DFT results

When SrBi2Nb2O9 (Cmc21) is measured, the band gap is 3.43 eV (orthorhombic).
Q: What does B3LYP give for orthorhombic strontium bismuth niobate?
A: The calculated E_g^dir is 4.31 eV.

Task: estimate the r2SCANh result for Ag7P3PbS12 in P2_1/c, monoclinic.
Answer: calculated E_g^dir 2.74 eV

Experimentally, GaF3 (R-3c) has a band gap of 9.8 eV.
Task: estimate the PBE0 result for GaF3 in R-3c (on the r2SCAN structure).
Answer: calculated E_g^dir 8.53 eV

As measured, Ba0.6Sr0.4TiO3 (alloy, Pm-3m) has a smallest direct gap of 3.55 eV (film, optical transmission).
Task: estimate the rVV10 result for ordered Ba0.6Sr0.4TiO3 in C2/m, monoclinic.
Answer: calculated E_g^dir 1.88 eV

Task: estimate the r2SCAN0 result for Rb2In2(Te4O10)(TeO3)2 in P-1.
Answer: calculated E_g^dir 5.55 eV

When Tl6SeI4 (P4/mnc) is measured, the band gap is 1.86 eV.
Task: estimate the BEEF-vdW result for Tl6SeI4 in P4/mnc.
Answer: calculated E_g^dir 1.93 eV

Q: What does HSE06 give for β-B2HfO5?
A: The calculated E_g^dir is 6.44 eV.

Q: What does HSE06 give for CaNb2O6 in Pbcn?
A: The calculated E_g^dir is 5.54 eV.